First-principles data

formula	space group	case	method	remark	result	measured
L12 AgPt3	-	+2.25% uniaxial strain parallel to [111]	EAM (force field)	-	volume 15.2 Å³/atom	unstrained AgPt3 (Pm-3m): volume = 14.83 Å³/atom (diffraction)
Co-Pd-Ga compound CoPd4Ga5	P4/mmm	lattice parameters set to CoPd4Al5 values	MS-B86bl	-	net magnetic moment 0.09 μB/atom	-
Ru5NiSi6 (ruthenium nickel silicide)	C2/m	+2% uniaxial strain parallel to [010]	SevenNet-l3i5 (machine-learned potential)	-	energy relative to the unstrained cell 2.991 meV/atom; uniaxial stress, positive in tension 3.785 GPa	-
SrMnCl4 (strontium manganese chloride)	P2/m	parallel spin configuration	DFT-HSE06	-	computed band gap 4.95 eV	-
HfS2Se4Sn2	Cm	+2.4% uniaxial strain parallel to [010]	LC-ωPBE	-	computed smallest direct gap 6.270 eV	-
SrFe2HfO6	P-6m2	-	DFT-PBEsol	-	density 5.812 g/cm³; mean distance to the nearest neighbour 2.059 Å; lattice constant a 3.545 Å; lattice constant c 12.44 Å; mean distance from the Fe site to its 6 nearest neighbours 2.229 Å	-
Ir-Cu-Ag compound IrCu4Ag	P3m1	+2% uniaxial strain parallel to [11-20]	BEEF-vdW	-	volume 14.0 Å³/atom	-
Ta-Mo compound Ta6Mo	I4/mmm	pressure: 6 GPa	DFT-r2SCAN	-	volume 17.2 Å³/atom	-
TiSn2PtSe8	Cm	-	PET-OMat-S (machine-learned potential)	doubtful: it includes the strain energy of another functional's geometry	formation energy -0.52 eV/atom	-
CsAgAu2Se2 (cesium silver gold selenide)	C2/m	-	DFT-r2SCAN	-	volume 32.2 Å³/atom	-
carbon diselenide	P42/mnm	-	r2SCAN+D3(BJ)	doubtful	mean electron effective mass 1.13 m_e	-
Be3PbS3Se	Pmm2	-	PET-OMat-S (machine-learned potential)	without LO-TO splitting	highest zone-center phonon frequency 587 cm-1	-
W-Zn compound WZn6	Fm-3m	-	DFT (LDA)	-	volume 15.0 Å³/atom	-
MgV2S4 (magnesium vanadium sulfide)	Fd-3m	-	mBEEF	-	net magnetic moment 0.57 μB/atom	-
Ba3NiO4 (barium nickel oxide)	R-3c	biaxially strained by +1% in the (0001) plane, cell otherwise fixed	HLE16	-	largest spin moment on one atom 1.240 μB	-
Ag3AsS3	R3c	-	DFT-r2SCAN	-	computed smallest direct gap 1.845 eV	smallest direct gap = 2.17 eV (optical absorption)
Mo-Co-Cu compound MoCo2Cu	I4/mmm	-	MACE-MPA-0 (machine-learned potential)	-	lowest optical phonon at the zone centre (negative if imaginary) 163.0 cm⁻¹	-
Ti2Co4AgIr	P4/mmm	-	r2SCAN-L	-	computed band gap 0.00 eV	-
VGaF3 (vanadium gallium fluoride)	Pm-3m	biaxially strained by +2% in the (001) plane, cell otherwise fixed	r2SCAN+rVV10	-	largest spin moment on one atom 2.372 μB; energy relative to the unstrained cell 7.003 meV/atom; mean in-plane stress, positive in tension 3.862 GPa	-
Pu-Pt-Ga compound Pu2Pt2Ga	P4/mbm	-	DFT (LDA)	not the ground state	formation energy -0.73 eV/atom	-
WMoO6 (tungsten molybdenum oxide)	-	two-dimensional structure	DFT-HSE06	doubtful	electron affinity 7.52 eV	-
Al4AsInSb4	I-4	-	v2-sregTM	doubtful	mean electron effective mass 0.32 m_e	-
FeMnPtAu5	Pmm2	-	MS-PBEl	doubtful: it includes the strain energy of another functional's geometry	formation energy -0.09 eV/atom	-
O8PSbSrZr	Cm	-	DFT-r2SCAN	-	volume 15.0 Å³/atom	-